Computed values

HSE12 gives Au6Sn2Bi3Sb [Amm2] (+1.6% uniaxial strain along [001]) a calculated VBM–CBM gap of 0.0 eV.
PBEsol predicts that monoclinic Fe<sub>3</sub>Pt [P2/m] has a DOS within ~0.2 eV of E<sub>F</sub> of 0.779 states/eV per atom, a ⟨v<sub>F</sub>⟩ of 3.467 10⁵ m/s, a spin polarisation in the vicinity of the Fermi level of -44.77 % and a largest on-site spin moment of 2.697 Bohr magnetons. In experiments on Fe3Pt (Pm-3m), the ordered moment is 2.7 μB (for Fe).
MS2 predicts that monoclinic HfSn<sub>2</sub>S<sub>5</sub>Se [Cm] (pressurized to 1 GPa) has a calculated VBM–CBM gap of 0.8 eV.
vdW-DF-cx predicts that Mg2AuAlTe4 [I-42m] has a hole conductivity effective mass (directional harmonic mean) of 0.361 m0, a Hill shear modulus of 11.98 GPa, a VRH-averaged elastic modulus E of 32.87 GPa, an elastic stiffness constant C<sub>11</sub> of 51.87 GPa and an elastic stiffness constant C<sub>12</sub> of 39.67 GPa.
GAM predicts that tetragonal InSbTe<sub>2</sub> [P4/mmm] (remark: doubtful: the k-mesh, or the interpolation on it, may be too coarse) has a Hill shear modulus of 14.06 GPa, a VRH-averaged elastic modulus E of 36.70 GPa, an elastic stiffness constant C<sub>11</sub> of 45.60 GPa, an elastic stiffness constant C<sub>13</sub> of 21.53 GPa and an elastic stiffness constant C<sub>33</sub> of 52.41 GPa.
HSE06 predicts that hexagonal Mn<sub>4</sub>CuC<sub>2</sub>As [P-6m2] has a calculated VBM–CBM gap of 0.0 eV.
PBEsol predicts that rhombohedral Cd<sub>3</sub>HgS<sub>2</sub>Se<sub>2</sub> [R3m] has an elastic stiffness constant C<sub>33</sub> of 88.58 GPa, an elastic stiffness constant C<sub>44</sub> of 13.49 GPa, a Poisson's ratio (Hill) of 0.370, an aggregate compressional wave velocity V<sub>P</sub> of 3.620 km/s, a transverse elastic wave velocity in the polycrystal of 1.642 km/s and an elastic-constant Debye temperature T<sub>D</sub> of 184.5 K.
r2SCAN gives tetragonal GdSn<sub>3</sub> [P4/mmm] (under uniaxial strain of -1.5% in the [110] direction, other dimensions fixed) a net magnetic moment μ of 0.0 μB/atom.
EV93 gives orthorhombic strontium molybdenum trioxide [Imma] (biaxially strained by +1.6% in the (001) plane) a DOS within ~0.4 eV of E<sub>F</sub> of 0.403 states/eV per atom.
SevenNet-0 (machine-learned potential) gives trigonal Cd<sub>7</sub>HgS<sub>6</sub>Se<sub>2</sub> [P3m1] a bulk elastic modulus of 48 GPa.
CHGNet 0.3.0 (machine-learned potential) predicts that C11b niobium disilicide has a V/N of 15 Å3/atom. Experiment gives NbSi2 (P6222) a volume of 14.60 Å³/atom (diffraction).
r²SCAN+SOC gives triclinic Ta<sub>6</sub>S [P-1] (remark: doubtful: it includes the strain energy of another functional's geometry) an E<sub>form</sub> of -0.3 eV atom⁻¹.